When CoFe4Ni15 [P4/mmm] (uniaxially strained by -3% along [110]) is calculated with PBEsol, the average volume per atom is 10.4 Å³ per atom.
We ran PBEsol on Au7Nb [Fm-3m] and found that its Poisson's ratio νH in the Hill approximation is 0.436, its longitudinal wave speed cL in a polycrystal is 3.432 km/s, its transverse elastic wave velocity in the polycrystal is 1.154 km/s and its elastic-constant Debye temperature TD is 151.6 K.
When C6H8O2 (C2/c) at ambient pressure is measured, the volume is 9.31 Å³/atom (150 K, diffraction). We ran rVV10 on C6H8O2 [C2/c] (under 4 GPa pressure) and found that its average volume per atom is 7.4 Å³ per atom.
We ran HSE06 on SnTe4Y2 [Cm] and found that its average electron effective mass is 0.35 mₑ.